Formula  Symmetry  System  Functional  Remark  Result  measured
alpha′-Ag3In  Pm-3m  -  r²SCAN  -  near-Fermi-level density of states (DOS, window half-width ≈ 0.2 eV) 0.284 states/eV per atom  -
SnSiC2  No. 186  -  r²SCAN  -  conduction-band effective mass 0.35 m_0  -
Be2Cr  No. 227  at a pressure of 9 GPa  rSCAN  -  calculated VBM–CBM gap 0.00 eV  -
KLuSn2O6  Amm2  -  SevenNet-l3i5 (machine-learned potential)  -  enthalpy of formation -2.03 eV/atom  -
Ba3Zr2S7  No. 139  -  GGA-PBE  -  hole effective mass (harmonic mean over directions) 0.818 m_0  -
Bi8Te9  No. 166  -  rVV10  -  calculated VBM–CBM gap 0.00 eV  -
Ge2SiC  Pmm2  -  r²SCAN  -  near-Fermi-level density of states (DOS, window half-width ≈ 0.2 eV) 0.202 states/eV per atom; mean Fermi speed 9.549 10⁵ m/s  -
anti-CdI2-type Ta2C  -  -  MS2  doubtful  mean Fermi speed 4.255 10⁵ m/s  -
TaNbN2  No. 187  at a pressure of 12 GPa  vdW-DF-C09  -  total density of states (TDOS) at EF 0.177 states/eV per atom; mean Fermi speed 4.792 10⁵ m/s  -
SnGe2Te3  No. 156  -  GGA-PBE  without LO-TO splitting  maximum zone-center phonon frequency (no LO-TO splitting) 166 cm⁻¹  -
W2MoO9  No. 65  +2.4% axial strain in the [010] direction  GGA-PBEsol  -  calculated VBM–CBM gap 0.21 eV  -
B20 CoSi  -  -  GFN1-xTB (tight binding)  without LO-TO splitting  maximum zone-center phonon frequency (no LO-TO splitting) 410 cm⁻¹  highest zone-centre phonon 420 cm⁻¹ (single crystal, infrared reflectivity)